{"formula": "germanium(II) sulfide", "case": "2D sheet, keeping the GeSe lattice", "xc": "PBE0@PBE", "conduction band minimum below the vacuum level [eV]": 3.0}
{"formula": "zinc-blende beryllium selenide", "case": "-1.2% uniaxial strain parallel to [111]", "xc": "DFT (PBEsol)", "cell parameter a [angstrom]": 5.116, "ρ [g/cm³]": 4.365, "average nearest-neighbor distance [angstrom]": 2.205, "shortest Se nearest-neighbour distance [angstrom]": 2.205, "d_max from Se to its first coordination shell [angstrom]": 2.219, "mean transverse strain ε_trans [%]": 0.214, "measured": "unstrained BeSe (cF8, F-43m): a = 5.14 Å; unstrained BeSe (sphalerite, F-43m): density = 4.315 g/cm³"}
{"formula": "ordered Sn0.5Ge0.25Si0.25", "sg": "Pmm2", "case": "under biaxial strain of +1.5% in the (001) plane", "xc": "PET-OMat-S (machine-learned potential)", "energy relative to the unstrained structure [meV/atom]": 2.954, "mean biaxial stress (tension positive) [GPa]": 1.128}
{"formula": "La3ScIn4 intermetallic", "sg": "I4mm", "xc": "DFT (PBE)", "formation enthalpy [eV atom⁻¹]": -0.4}
{"formula": "cesium lithium indium chloride (Cs2LiInCl6)", "sg": "P4/mmm", "case": "under biaxial strain of +1.6% in the (001) plane", "xc": "DFT (PBEsol)", "cell volume per atom [Å^3/atom]": 28, "measured": "unstrained Cs2LiInCl6 (R-3m): volume = 28.02 Å³/atom (diffraction)"}
{"formula": "rubidium copper selenide (RbCuSe)", "sg": "F-43m", "xc": "DFT (PBE)", "cell volume per atom [Å^3/atom]": 30}
{"formula": "indium gallium arsenide (In2GaAs3)", "sg": "I-4m2", "xc": "DFT-LDA", "cell parameter a [angstrom]": 4.160, "lattice constant c [angstrom]": 17.77, "ρ [g/cm³]": 5.661, "average nearest-neighbor distance [angstrom]": 2.532}
{"formula": "B2NAs", "sg": "Cm", "xc": "DFT (PBEsol)", "average DOS within approximately ±0.2 eV of the Fermi level [states/eV per atom]": 0.202, "average band velocity magnitude at E_F [10⁵ m/s]": 5.126}
{"formula": "Sc2Ge2Te5", "sg": "P-3m1", "case": "-1% uniaxial strain along [1-100]", "xc": "rev-vdW-DF2", "calculated band gap [eV]": 0.6}
{"formula": "ordered Ge2.5Si0.5N4", "sg": "R-3m", "xc": "DFT (PBEsol)", "stiffness matrix element C13 [GPa]": 83.35, "stiffness matrix element C33 [GPa]": 563.1, "stiffness matrix element C44 [GPa]": 156.4}
{"formula": "caesium silver bismuth bromide", "sg": "P4/mmm", "case": "ordering with P4/mmm symmetry, 33% of pairs unlike", "xc": "SevenNet-0+D3(BJ) (machine-learned potential)", "cell volume per atom [Å^3/atom]": 37}
{"formula": "AuAlMn3O8", "sg": "Cm", "xc": "DFT (PBEsol)", "net spin moment [μ_B/atom]": 0.7}
{"formula": "TaRhCo2 intermetallic", "sg": "P4/mmm", "case": "under biaxial strain of +1.5% in the (100) plane, other dimensions fixed", "xc": "DFT (PBE)", "remark": "without LO-TO splitting", "top zone-centre optical mode [cm⁻¹]": 229}
{"formula": "magnesium cobalt oxide (Mg2CoO3)", "sg": "Immm", "xc": "PBE+U", "largest on-site spin moment [μ_B]": 2.670}
{"formula": "yttrium gallium aluminum nitride (YGaAlN3)", "sg": "P3m1", "xc": "PET-OMat-S (machine-learned potential)", "formation enthalpy [eV atom⁻¹]": -0.8}
{"formula": "ordered Hf0.5Ti0.5NbC2", "sg": "C2/m", "case": "under biaxial strain of -1.2% in the (001) plane", "xc": "MACE-MPA-0 (machine-learned potential)", "cell volume per atom [Å^3/atom]": 11}